Simulation summary

r2SCAN run on monoclinic F₆K₂PdTl in C2/m finished: Pd-projected spin moment magnitude from a calculation with spin-orbit coupling = 0.60 μ_B
r2SCAN+rVV10 run on rhombohedral BrHPaTe in R3m finished: reflectivity at 450 nm = 32 %, reflectivity at 550 nm = 33 %, reflectivity at 633 nm = 27 %, reflectivity at 650 nm = 27 %
r2SCAN run on trigonal barium metavanadate in P3̄1m finished: shear modulus = 30.4 GPa, modulus of elasticity = 82.6 GPa, Poisson's coefficient ν = 0.36, D_calc = 4.54 g/cc, bulk modulus of elasticity = 85.0 GPa, universal anisotropy index (5G_V/G_R + K_V/K_R − 6) = 6.2; vs experiment: BaV2O6 (C222): bulk modulus 50 GPa (powder X-ray diffraction in a diamond anvil cell below 4 GPa)
r2SCAN run on Sr2Ti2Sb2OF2 in I4/mmm (remark: With all its spins parallel, the crystal lies 31 meV per spin above this order in r2SCAN, which is far more than in the model. So its spins don't follow the model, and none of these values can be relied on) finished: Curie-Weiss temperature θ_CW = 132 K
r2SCAN+rVV10 run on Y4SnTeSe2 in P2/m finished: tin electric field gradient (V_zz) = -0.29 ×10²¹ V/m², (V_xx − V_yy)/V_zz at the Sn site = 0.58, tellurium electric field gradient (V_zz) = 4.50 ×10²¹ V/m², (V_xx − V_yy)/V_zz at the Te site = 0.61
r2SCAN run on monoclinic Ag₂Ba₃Si₂ in C2/m finished: C46 = 2.2 GPa
r2SCAN run on BaCa2Ag4 in Immm finished: formation energy per atom = -0.3 eV atom⁻¹
r2SCAN run on Y5Sn11 in Immm finished: shear modulus = 35.5 GPa, modulus of elasticity = 89.7 GPa, Poisson's coefficient ν = 0.26, D_calc = 6.95 g/cc, bulk modulus of elasticity = 62.2 GPa, universal anisotropy index (5G_V/G_R + K_V/K_R − 6) = 0.54
r2SCAN run on tetragonal vanadium disulfide in I4̄m2 finished: mean atomic volume = 18 A^3/atom
r2SCAN+rVV10 run on triclinic C₂₂H₁₈Cu₄I₄N₄S₂ in P1̄ finished: H–C nearest-neighbor distance = 1.08 Å, N–C nearest-neighbor distance = 1.31 Å, distance between nearest carbon atoms = 1.38 Å, C–S nearest-neighbor distance = 1.76 Å, N–Cu nearest-neighbor distance = 2.02 Å, Cu–S nearest-neighbor distance = 2.28 Å
r2SCAN run on hexagonal Ge₂NiSn₃Y₃ in P6̄2m finished: reflectivity at 450 nm = 50 %, reflectivity at 550 nm = 56 %, reflectivity at 633 nm = 56 %, reflectivity at 650 nm = 56 %
r2SCAN+rVV10 shifted to the HSE06 gap run on tetragonal Cl₅PbTl₃ in P4₁ finished: refractive index extrapolated to infinite wavelength = 2.18, ion-clamped dielectric constant = 4.73, refractive index at a wavelength of 589 nm = 2.27, birefringence in the long-wavelength limit = 0.012, optical birefringence at 589 nm = 0.016, reciprocal dispersive power = 18